monoclinic In<sub>2</sub>C<sub>3</sub> [C2/m] by HSE06 hybrid DFT => volume 16 Å³/atom
Hf2TiSiC4 [P3m1], at 4 GPa by SevenNet-l3i5 (machine-learned potential) (remark: doubtful: it relaxed to a cell whose proportions differ from the given one's by over 8%) => volume 13 Å³/atom
monoclinic HfZr<sub>3</sub>Ga<sub>4</sub> [Cm] by SG4 => volume 19 Å³/atom
Ir2CuMg [Cmm2] by HSE06 hybrid DFT => volume 14 Å³/atom
1T-vanadium ditelluride, under biaxial strain of -1.5% in the (0001) plane by DFT-LDA (remark: doubtful) => volume 24 Å³/atom; vs experiment: unstrained VTe2 (C2/m): volume 24.47 Å³/atom (diffraction)
Pt3C [R-3c] by GGA-PBEsol => volume 13 Å³/atom
tetragonal CuHg<sub>2</sub>AlS<sub>4</sub> [I-4] by AM05 => volume 22 Å³/atom
SrCa5O6 [C2/m], -1.5% biaxial strain in the (001) plane by SevenNet-0 (machine-learned potential) => volume 14 Å³/atom
tetragonal HfCu [P4/nmm] by GGA-PBEsol => volume 16 Å³/atom
tetragonal Sc<sub>2</sub>GeSi<sub>2</sub> [P4/mbm] by DFT-LDA => volume 17 Å³/atom
rhombohedral BeHg<sub>4</sub>S<sub>3</sub>Te<sub>2</sub> [R3m] by GGA-PBEsol => volume 26 Å³/atom
tetragonal InAlP<sub>2</sub> [I-42d], under biaxial strain of +3% in the (001) plane by DFT-LDA => volume 23 Å³/atom
cubic WAl [Pm-3m] by AM05 => volume 15 Å³/atom
hexagonal gallium telluride by rVV10 => volume 31 Å³/atom; vs experiment: GaTe (C2/m): volume 29.94 Å³/atom (diffraction)
orthorhombic Ta<sub>2</sub>NbRuN<sub>4</sub> [Pmm2] by GGA-PBEsol => volume 10 Å³/atom
orthorhombic GaAlB<sub>2</sub>P<sub>4</sub> [Amm2] by GGA-PBEsol => volume 16 Å³/atom
Ag2CuSbTe4 [I-42m] by r2SCAN meta-GGA => volume 31 Å³/atom
tetragonal Cs<sub>2</sub>MoOF<sub>5</sub> [I4mm] by r2SCAN meta-GGA (remark: doubtful: two programs disagree under PBEsol) => volume 21 Å³/atom
tetragonal Sn<sub>4</sub>C<sub>5</sub> [I4/m] by HSE06 hybrid DFT => volume 14 Å³/atom
Sc2TaAsO8 [Cmmm] by SevenNet-l3i5 (machine-learned potential) => volume 12 Å³/atom
rhombohedral Sn<sub>3</sub>SbO<sub>4</sub>F<sub>3</sub> [R3] by DFT-LDA => volume 16 Å³/atom
L21 NbFe<sub>2</sub>Al, under biaxial strain of -2% in the (110) plane by SevenNet-l3i5 (machine-learned potential) => volume 13 Å³/atom
tetragonal titanium arsenide [P4/nmm] by AM05 => volume 17 Å³/atom
rhombohedral Ga<sub>5</sub>N<sub>2</sub>P<sub>2</sub>As [R3m] by PET-OMat-S (machine-learned potential) => volume 18 Å³/atom
K2 Rb1 Se4 Ta1 [I-42m] by GGA-PBEsol => volume 36 Å³/atom
cubic MgYCu<sub>2</sub> [Fm-3m] by HSE06 hybrid DFT => volume 19 Å³/atom
Nb3VO10 [P1] by SevenNet-0 (machine-learned potential) => volume 23 Å³/atom
tetragonal Zn<sub>5</sub>S<sub>4</sub>Se [I-4] by Stillinger-Weber (force field) => volume 21 Å³/atom
BiCd2NaKAs [Imm2, no. 44] by GGA-PBEsol => volume 28 Å³/atom
monoclinic Cd<sub>3</sub>Ga<sub>3</sub>As<sub>3</sub>SeS<sub>2</sub> [Cm] by HSE06 hybrid DFT => volume 25 Å³/atom
tetragonal LuRuZn<sub>2</sub> [I4/mmm] by optB88-vdW => volume 17 Å³/atom
monoclinic fergusonite lutetium niobate by HSE06 hybrid DFT => volume 12 Å³/atom